Crystal	Space group	Functional	Result	observed
CeMoO$_{4}$Cl	#7	RPBE	mean atomic volume 17 Å^3/atom	volume 15.71 Å³/atom (297 K, diffraction)
KV$_{4}$O$_{10}$	#63	AM05	length of lattice vector a 3.651 Å; length of lattice vector b 11.319 Å; lattice constant c 19.445 Å	a = 3.678, b = 11.612, c = 18.633 Å (diffraction, on the paper's own axes)
orthorhombic perovskite NdScO$_{3}$	-	revTPSS	ΔE$_{f}$ -3.5 eV atom⁻¹	-
Pd$_{2}$ZrGa	#225	B3LYP	ΔE$_{f}$ -0.8 eV atom⁻¹	-